{"formula": "InCoAu2Sn2", "sg": "No. 71", "xc": "r²SCAN", "remark": "doubtful: it relaxed to a cell whose proportions differ from the given one's by over 8%", "formation enthalpy [eV atom⁻¹]": 0.1}
{"formula": "monoclinic ferroelectric SnPS3", "xc": "rVV10", "formation enthalpy [eV atom⁻¹]": -0.5}
{"formula": "InGa2AlO6", "sg": "No. 146", "xc": "LDA", "remark": "doubtful: it includes the strain energy of another functional's geometry", "formation enthalpy [eV atom⁻¹]": -2.4}
{"formula": "Ge2V2Te5", "sg": "No. 164", "xc": "MACE-MPA-0 (machine-learned potential)", "remark": "doubtful: it includes the strain energy of another functional's geometry", "formation enthalpy [eV atom⁻¹]": -0.1}
{"formula": "Mo2S3Se", "sg": "P-3m1", "xc": "MACE-MPA-0 (machine-learned potential)", "remark": "doubtful: it includes the strain energy of another functional's geometry", "formation enthalpy [eV atom⁻¹]": -0.8}
{"formula": "Sr2LaNbO6", "sg": "No. 25", "xc": "GGA-PBE", "remark": "doubtful: it includes the strain energy of another functional's geometry", "formation enthalpy [eV atom⁻¹]": -2.9}
{"formula": "Ti2N2O", "sg": "No. 36", "xc": "LDA", "remark": "doubtful: it includes the strain energy of another functional's geometry", "formation enthalpy [eV atom⁻¹]": -2.1}
{"formula": "In6SbAs5", "sg": "No. 156", "xc": "PBE+D3(BJ)", "formation enthalpy [eV atom⁻¹]": -0.1}
{"formula": "cubic perovskite PbTiO3", "case": "optimized from Pm-3m input geometry", "xc": "LDA", "remark": "doubtful: it includes the strain energy of another functional's geometry", "formation enthalpy [eV atom⁻¹]": -2.6, "measured": "PbTiO3 (P4mm): formation enthalpy -1191 kJ/mol (single crystal, 298 K, Knudsen effusion mass spectrometry with DSC heat capacities)"}
{"formula": "BaRu2P2", "sg": "No. 139", "xc": "r²SCAN", "remark": "doubtful: it includes the strain energy of another functional's geometry", "formation enthalpy [eV atom⁻¹]": -1.1}
{"formula": "HfNbO4", "sg": "No. 14", "xc": "GGA-PBE", "formation enthalpy [eV atom⁻¹]": -2.9}
{"formula": "Mg2Cd3Hg3Te8", "sg": "No. 16", "xc": "r²SCAN", "formation enthalpy [eV atom⁻¹]": -0.5}
{"formula": "rock-salt BaTe", "sg": "Fm-3m", "xc": "PW91", "formation enthalpy [eV atom⁻¹]": -1.8, "measured": "formation enthalpy -269.6 kJ/mol"}
{"formula": "Au3AsS3", "sg": "No. 160", "xc": "rSCAN", "remark": "doubtful: it includes the strain energy of another functional's geometry", "formation enthalpy [eV atom⁻¹]": 0.3}
{"formula": "MgAg2SiTe4", "sg": "No. 82", "xc": "LDA", "remark": "doubtful: it includes the strain energy of another functional's geometry", "formation enthalpy [eV atom⁻¹]": -0.2}
{"formula": "TlGaTeSe", "sg": "P4/mbm", "xc": "MACE-MPA-0 (machine-learned potential)", "formation enthalpy [eV atom⁻¹]": -0.5}
{"formula": "Hf2GeSiO8", "sg": "I-4", "xc": "GGA-PBEsol", "formation enthalpy [eV atom⁻¹]": -3.0}
{"formula": "PtSe", "sg": "F-43m", "xc": "PET-MAD-S 1.6 (machine-learned potential)", "formation enthalpy [eV atom⁻¹]": 0.0}
{"formula": "CoAg2Cu2", "sg": "No. 160", "xc": "GGA-PBEsol", "formation enthalpy [eV atom⁻¹]": 0.2}
{"formula": "InGaPAs", "sg": "No. 25", "xc": "PET-OMat-S (machine-learned potential)", "formation enthalpy [eV atom⁻¹]": -0.3}
{"formula": "Ga3Al2P5", "sg": "No. 160", "xc": "r2SCAN+rVV10", "remark": "doubtful: it includes the strain energy of another functional's geometry", "formation enthalpy [eV atom⁻¹]": -0.6}
{"formula": "HgSO4", "sg": "Pmn21", "xc": "r²SCAN", "formation enthalpy [eV atom⁻¹]": -1.1, "measured": "formation enthalpy -707.4 kJ/mol (powder, standard thermochemical table)"}
{"formula": "Co2GaAl", "sg": "No. 123", "xc": "GGA-PBE", "formation enthalpy [eV atom⁻¹]": -0.4}
{"formula": "Cu2MnNiF7", "sg": "Imma", "xc": "PBE+U", "formation enthalpy [eV atom⁻¹]": -2.1}
{"formula": "Mg6SiO8", "sg": "No. 186", "xc": "r²SCAN", "remark": "doubtful: it includes the strain energy of another functional's geometry", "formation enthalpy [eV atom⁻¹]": -2.4}
{"formula": "PbSnCO", "sg": "No. 160", "xc": "MACE-MPA-0 (machine-learned potential)", "remark": "doubtful: it includes the strain energy of another functional's geometry", "formation enthalpy [eV atom⁻¹]": 0.0}
{"formula": "HfZr2TiO8", "sg": "No. 3", "case": "ordered, space group P2, 75% unlike pairs", "xc": "GGA-PBEsol", "formation enthalpy [eV atom⁻¹]": -3.4}
{"formula": "WVS4", "sg": "P-6m2", "xc": "LDA", "remark": "doubtful: it includes the strain energy of another functional's geometry", "formation enthalpy [eV atom⁻¹]": -1.0}
{"formula": "ScTaMo4", "sg": "No. 216", "xc": "PET-OMat-S (machine-learned potential)", "formation enthalpy [eV atom⁻¹]": 0.0}
{"formula": "SiGe7", "sg": "No. 215", "xc": "GGA-PBEsol", "formation enthalpy [eV atom⁻¹]": 0.0}
{"formula": "WTaSTe3", "sg": "No. 156", "xc": "rev-vdW-DF2", "formation enthalpy [eV atom⁻¹]": -0.3}
{"formula": "Ba6SiGeO10", "sg": "No. 121", "xc": "GGA-PBE", "remark": "doubtful: it includes the strain energy of another functional's geometry", "formation enthalpy [eV atom⁻¹]": -2.6}